Computed values

Cr2HfCN2 (P3m1, no. 156) by MACE-MPA-0 (machine-learned potential) (remark: without LO-TO splitting) -> highest zone-center phonon frequency 414 cm⁻¹
TiPtSi (Pnma, no. 62), (001)-plane biaxial strain: +1.6%, cell clamped out of plane by PET-OMAD-S (machine-learned potential) (remark: without LO-TO splitting) -> highest zone-center phonon frequency 405 cm⁻¹
cubic SrZrO3 (Pm-3m, no. 221) by WC (remark: without LO-TO splitting) -> highest zone-center phonon frequency 584 cm⁻¹
MgY2Te4 (P-6m2), -1% biaxial strain in the (0001) plane by PBE (remark: without LO-TO splitting) -> highest zone-center phonon frequency 233 cm⁻¹
NaCuSnN2 (P-4m2) by PET-MAD-S 1.6 (machine-learned potential) (remark: without LO-TO splitting) -> highest zone-center phonon frequency 459 cm⁻¹
TiNBr, atomically thin sheet by PBE (remark: without LO-TO splitting) -> highest zone-center phonon frequency 625 cm⁻¹
TiWZn6 (P4/mmm, no. 123) by PET-OMat-S (machine-learned potential) (remark: without LO-TO splitting) -> highest zone-center phonon frequency 263 cm⁻¹
cubic SrHfO3 by PBE (remark: without LO-TO splitting) -> highest zone-center phonon frequency 569 cm⁻¹
2H-WSe2 (P63/mmc), +3% uniaxial strain along [11-20] by PBE+D3(BJ) (remark: without LO-TO splitting) -> highest zone-center phonon frequency 302 cm⁻¹ [measured: unstrained WSe2 (P63/mmc): highest zone-centre phonon 310 cm⁻¹ (resonant Raman scattering)]
MgIn3 (P4/mmm, no. 123), P4/mmm starting geometry by PBE (remark: without LO-TO splitting) -> highest zone-center phonon frequency 175 cm⁻¹
Sr4As2O (I4/mmm, no. 139) by r2SCAN (remark: without LO-TO splitting) -> highest zone-center phonon frequency 363 cm⁻¹
WMo3Se8 (P-6m2, no. 187), [0001], [11-20] shear strain component = +1.5% by PBE+D3(BJ) (remark: without LO-TO splitting) -> highest zone-center phonon frequency 350 cm⁻¹
Pb2ZrTiO6 (Pmm2) by MACE-MPA-0+D3(BJ) (machine-learned potential) (remark: without LO-TO splitting) -> highest zone-center phonon frequency 702 cm⁻¹
tetragonal BiOBr, +0.75% axial strain in the [100] direction by r²SCAN+D3(BJ) (remark: without LO-TO splitting) -> highest zone-center phonon frequency 471 cm⁻¹
LaCuOS (P4/nmm, no. 129) by PET-MAD-S 1.6 (machine-learned potential) (remark: without LO-TO splitting) -> highest zone-center phonon frequency 461 cm⁻¹
graphite (C) (P6_3/mmc, no. 194), (0001)-plane biaxial strain: +3% by GFN1-xTB (tight binding) (remark: doubtful: differences from other cells or methods may come from unequal k-meshes, smearings or other settings; without LO-TO splitting) -> highest zone-center phonon frequency 1246 cm⁻¹ [measured: unstrained C (hexagonal graphite, P63/mmc): highest zone-centre phonon 1588 cm⁻¹ (298 K, E1u mode, infrared-active, infrared reflectance)]
Mn6SiSnC2 (P4/mmm) by SevenNet-0 (machine-learned potential) (remark: without LO-TO splitting) -> highest zone-center phonon frequency 624 cm⁻¹
Ti2Ge2TeO (P4mm) by MACE-MPA-0 (machine-learned potential) (remark: without LO-TO splitting) -> highest zone-center phonon frequency 395 cm⁻¹
B1 SiC by PET-OMat-S (machine-learned potential) (remark: without LO-TO splitting) -> highest zone-center phonon frequency 416 cm⁻¹ [measured: SiC (3-layer polytype, F-43m): highest zone-centre phonon 795 cm⁻¹ (Raman)]
YAuOS (P3m1, no. 156) by SevenNet-l3i5 (machine-learned potential) (remark: without LO-TO splitting) -> highest zone-center phonon frequency 472 cm⁻¹
AlN, cell parameters taken from GaN by PBEsol (remark: without LO-TO splitting) -> highest zone-center phonon frequency 651 cm⁻¹ [measured: AlN (F-43m): highest zone-centre phonon 646 cm⁻¹ (film, infrared spectroscopic ellipsometry)]
InGaPAs (P3m1, no. 156), uniaxial [0001] strain of +2.25%, laterally clamped by PBEsol (remark: without LO-TO splitting) -> highest zone-center phonon frequency 321 cm⁻¹
VTaO4 (R-3m, no. 166) by r2SCAN (remark: without LO-TO splitting) -> highest zone-center phonon frequency 698 cm⁻¹
WO3 (Pm-3m, no. 221), (001)-plane biaxial strain: +3%, cell clamped out of plane by PET-OMat-S (machine-learned potential) (remark: without LO-TO splitting) -> highest zone-center phonon frequency 585 cm⁻¹